First-principles data

We ran GGA-PBEsol on NaSnNbBiO6 (F-43m) and found that its computed band gap E_g is 0.00 eV.
We ran GGA-PBE on AlLa₂O₆Sc (R-3, #148) (+1% biaxial strain in the (0001) plane) and found that its computed band gap E_g is 4.27 eV.
In experiments on CdS (F-43m), the band gap is 2.42 eV (sphalerite, 298 K). We ran DFT-LDA on zinc-blende cadmium sulphide and found that its computed band gap E_g is 1.14 eV.
When ordered In₀.₅Al₀.₅Se (Cm, #8) (+2% uniaxial strain along [100]) is calculated with PBE0@PBE, the computed band gap E_g is 2.06 eV.
We ran HSE06@PBE on Ba2PbWO6 (I4/m) and found that its computed band gap E_g is 3.25 eV.
When Ba2ScTaO6 (Fm-3m) is measured, the band gap is 4.66 eV (powder, diffuse reflectance). When Ba2ScTaO6 (Pmm2) is calculated with GGA-PBE, the computed band gap E_g is 1.32 eV.
When CoHfW (Fmmm, #69) (-1.5% biaxial strain in the (100) plane) is calculated with GGA-PBE, the computed band gap E_g is 0.00 eV.
We ran GGA-PBE on O₆Pb₂SnTi (I4mm, #107) (-0.5% biaxial strain in the (001) plane) and found that its computed band gap E_g is 2.51 eV.
We ran GGA-PBE on Pd5NiGe3 (Amm2) (+1.2% uniaxial strain along [010]) and found that its computed band gap E_g is 0.00 eV.
We ran optB86b-vdW on Cl₆Na₂Re (R-3, #148) (on the lattice of ReAg2Cl6) and found that its computed band gap E_g is 0.81 eV.
When NaBeAs (F-43m) is calculated with GW (G₀W₀@PBEsol), the computed band gap E_g is 2.35 eV.
When ordered Cd₀.₇₅Zn₀.₂₅S (Cm, #8) (+2.4% uniaxial strain along [100]) is calculated with HSE06@PBE, the computed band gap E_g is 2.14 eV.
Experiment gives ZnS (F-43m) a band gap of 3.68 eV (zinc blende, direct, bulk). When sphalerite (zinc sulphide) is calculated with GW (G₀W₀@PBEsol), the computed band gap E_g is 3.07 eV.
When hexagonal lanthanum oxysulfide (P-3m1, #164) is calculated with RPBE, the computed band gap E_g is 3.15 eV.
Experimentally, unstrained GaN (wurtzite, P63mc) has a band gap of 3.4 eV (optical). We ran GW (G₀W₀@PBE) on wurtzite GaN (P63mc) (+2% uniaxial strain along [0001], other dimensions held) and found that its computed band gap E_g is 2.87 eV.
We ran GGA-PBE on C₂GeZnZr₄ (P-6m2, #187) (+2.4% uniaxial strain along [11-20], other dimensions held) and found that its computed band gap E_g is 0.00 eV.
Experimentally, unstrained ZrO2 (tetragonal, P42/nmc) has a band gap of 5.8 eV. When tetragonal zirconium dioxide (-0.5% uniaxial strain along [110]) is calculated with PBE0@PBE, the computed band gap E_g is 6.81 eV.
Experimentally, PbSnO3 (Fd-3m) at ambient pressure has a band gap of 2.8 eV (powder, UV-vis diffuse reflectance). When PbSnO₃ (lead metastannate) (Pm-3m, #221) (at 10 GPa) is calculated with GGA-PBEsol, the computed band gap E_g is 2.08 eV.
When otavite (CdCO3) (R-3c) is calculated with GW (G₀W₀@PBE), the computed band gap E_g is 4.57 eV.
When RbAsF₆ (rubidium hexafluoroarsenate) (R-3, #148) is calculated with GW (G₀W₀@PBE), the computed band gap E_g is 10.13 eV.
We ran LAK on AlAuBi₂Se₅ (P3m1, #156) and found that its computed band gap E_g is 0.00 eV.
When ordered Hg₀.₇₅Cd₀.₂₅ (P6₃/mmc, #194) (on the lattice of Ag3Cd) is calculated with GGA-PBE, the computed band gap E_g is 0.00 eV.
Experimentally, NbO2 (distorted rutile, body-centred tetragonal, I41/a) has a band gap of 0.85 eV (film, optical absorption). We ran HSE03 on NbO₂ (niobium dioxide) (I4₁/a, #88) and found that its computed band gap E_g is 0.93 eV.
In experiments on LiBr (NaCl structure, Fm-3m), the band gap is 7.6 eV. When zinc-blende lithium bromide is calculated with PBE0, the computed band gap E_g is 6.94 eV.